r2SCAN meta-GGA gives the Hf-Au-Zn compound HfAuZn2 (F-43m, No. 216) a volume of 16.6 Å^3/atom.

DFT (PBEsol) gives Ge3Si2C (I-4m2, No. 119) (external pressure of 2.5 GPa) a volume of 17.5 Å^3/atom.

PET-OMAD-S (machine-learned potential) gives manganese monosilicide (Pm-3m, No. 221) a volume of 10.6 Å^3/atom. In the lab, MnSi (P213) shows a volume of 11.82 Å³/atom (diffraction).

AM05 predicts that K2MgGeCl6 (R-3, No. 148) has a volume of 26.2 Å^3/atom.

r2SCAN meta-GGA predicts that NaCl-type indium monotelluride ((111) in-plane biaxial strain of +1.2%) has a volume of 30.5 Å^3/atom. Measurements on unstrained InTe (Fm-3m) find a volume of 29.22 Å³/atom (diffraction).

vdW-DF2 gives ordered WS1.5Te0.5 (P3m1, No. 156) (+1% uniaxial deformation along [11-20]) a volume of 22.5 Å^3/atom.

SCAN gives ordered W0.5Mo0.5Si0.5Ge1.5 (Amm2, No. 38) a volume of 14.5 Å^3/atom.

rVV10 predicts that TiPt2Se4Te2 (P-3m1, No. 164) has a volume of 24.0 Å^3/atom.

r2SCAN meta-GGA gives the cesium potassium titanium telluride Cs2K2TiTe4 (C222, No. 21) a volume of 56.3 Å^3/atom.

N12 gives the cesium rubidium bismuth fluoride CsRb2BiF6 (R3, No. 146) a volume of 23.8 Å^3/atom.

AM05 gives the Ba-Ca-La compound Ba10CaLa (I4/mmm, No. 139) a volume of 51.8 Å^3/atom.

r2SCAN+D3(BJ) predicts that BeCdSe2 (P-4m2) (+1% biaxial strain in the (001) plane) has a volume of 22.3 Å^3/atom.

r2SCAN meta-GGA gives the indium gallium aluminum phosphide InGaAlP3 (C222_1, No. 20) a volume of 22.0 Å^3/atom.

r2SCAN meta-GGA predicts that the Ca-Mg-Au compound CaMgAu2 (P4/mmm, No. 123) has a volume of 20.5 Å^3/atom.

r2SCAN+SOC predicts that kesterite CuAgZnSnS4 has a volume of 21.3 Å^3/atom.

PET-OMAD-S (machine-learned potential) gives CdBe2S2Se (Imm2, No. 44) (-0.8% uniaxial deformation along [100]) a volume of 17.8 Å^3/atom.